compound; space group; system; functional; remark; result; measured
AuBi3; Fm-3m; -; r2SCAN; -; volume 27.8 Å³ per atom; -
CdMnB₄H₁₆; Cmm2, No. 35; in the MgCdB₄H₁₆ lattice; PBEsol; -; net magnetic moment 0.23 μB per atom; -
GeSe; -; sheet, -1% biaxial strain in its plane; PBEsol; -; ionization potential 4.10 eV; -
WC-type VC; -; +2% biaxial strain in (0001), no Poisson relaxation; MACE-MPA-0 (machine-learned potential); without LO-TO splitting; highest zone-center phonon frequency 479 cm⁻¹; -
ZrCrCN; R3m, No. 160; biaxial ε_∥ = -0.5%, (0001) plane; PBEsol; not the ground state; "density of states within about 0.2 eV of the Fermi level 0.596 states/eV per atom; mean Fermi velocity 2.941 10⁵ m/s; spin polarisation near the Fermi level 51.31 %; largest spin moment on one atom 2.120 μB; energy relative to the unstrained cell 0.929 meV/atom; mean in-plane stress, positive in tension -2.553 GPa"; -
Sn₃Cu₆Ag₆Sb; Pmm2, No. 25; biaxial ε_∥ = -3%, (001) plane; PBEsol; -; mean in-plane stress, positive in tension -3.141 GPa; -
zincblende SiGe; F4̄3m, No. 216; applied [110]–[001] shear of +3.38%; HSE06@PBE; -; calculated band gap 0.88 eV; Si0.5Ge0.5 (alloy, amorphous): optical gap 1.43 eV (film, hydrogenated a-Si,Ge:H, about 50 at.% Ge, magnetron sputtered, Tauc plot)
SnCdLi; P6₃/mmc, No. 194; -; PET-OMAD-S (machine-learned potential); -; volume 21.8 Å³ per atom; -
HgZn3S3Se; P3m1; +1% uniaxial strain along [1-100]; HSE06; -; calculated band gap 1.96 eV; -
Cu₄Pt; R3̄m, No. 166; -; WC; -; volume 12.3 Å³ per atom; -
TiVSi₂; Pmmm, No. 47; -; PET-OMat-S (machine-learned potential); -; lowest optical phonon at the zone centre (negative if imaginary) 59.38 cm⁻¹; -
scheelite-type TcAgO₄; I4₁/a, No. 88; +2% [001] uniaxial strain; PBE; -; volume 14.6 Å³ per atom; unstrained TcAgO4 (I41/a): volume 13.84 Å³/atom (100 K, diffraction)
Ru₃Sr₂BaO₉; P4/mmm, No. 123; -1% [100] uniaxial strain; PBE; -; "density of states within about 0.4 eV of the Fermi level 0.529 states/eV per atom; spin polarisation near the Fermi level -4.97 %; largest spin moment on one atom 1.402 μB"; -
TiSiO₄; P6̄m2, No. 187; ε = +1% along [112̄0], all other strain components zero; PBE; -; calculated smallest direct gap 3.783 eV; -
CdZnO2; P3m1; -1% biaxial strain in the (0001) plane; HSE06; -; calculated smallest direct gap 1.449 eV; -
PtHfS₄; P2/m, No. 10; biaxial ε_∥ = -1%, (100) plane; PBE+D3(BJ); -; "longest distance from S to its first shell of neighbours 2.534 Å; strain normal to the (100) plane 0.871 %"; -
Si₂GeO₆; C222, No. 21; biaxial ε_∥ = +1%, (001) plane; rigid-ion Morse (force field); -; volume 15.0 Å³ per atom; -
alpha-Si3N4; P31c; -; AM05; doubtful; hole mass (harmonic mean over directions) 1.394 m_e; -
InBNSb; R3m, No. 160; ε = +1.5% along [112̄0], all other strain components zero; PBEsol; -; "mean distance to the nearest neighbour 1.889 Å; shortest distance from N to its first shell of neighbours 1.514 Å; longest distance from N to its first shell of neighbours 1.514 Å"; -
MnMgSeTe; Pm, No. 6; +1% [001] uniaxial strain; PBEsol; -; "largest spin moment on one atom 4.173 μB; energy relative to the unstrained cell 0.527 meV/atom; uniaxial stress, positive in tension 0.796 GPa"; -
OsMgSr₂O₆; Fm3̄m, No. 225; -; PBEsol; -; "lattice constant a 7.864 Å; density 6.633 g/cm³; mean distance to the nearest neighbour 2.100 Å"; -
Ru3Co6Cu5; P3m1; +1% uniaxial strain along [0001], other dimensions held; PBEsol; -; "density of states within about 0.4 eV of the Fermi level 0.990 states/eV per atom; spin polarisation near the Fermi level -21.70 %; largest spin moment on one atom 1.609 μB; energy relative to the unstrained cell 1.187 meV/atom; uniaxial stress, positive in tension 3.512 GPa"; -
cubic PbCsF₃; -; +1% [001] uniaxial strain; PBEsol; -; volume 22.3 Å³ per atom; unstrained PbCsF3 (Pm-3m): volume 21.77 Å³/atom (diffraction)
LaLuO2S; P3m1; -1.5% biaxial strain in the (0001) plane; PBE; -; "energy relative to the unstrained cell 4.423 meV/atom; mean in-plane stress, positive in tension -2.122 GPa"; -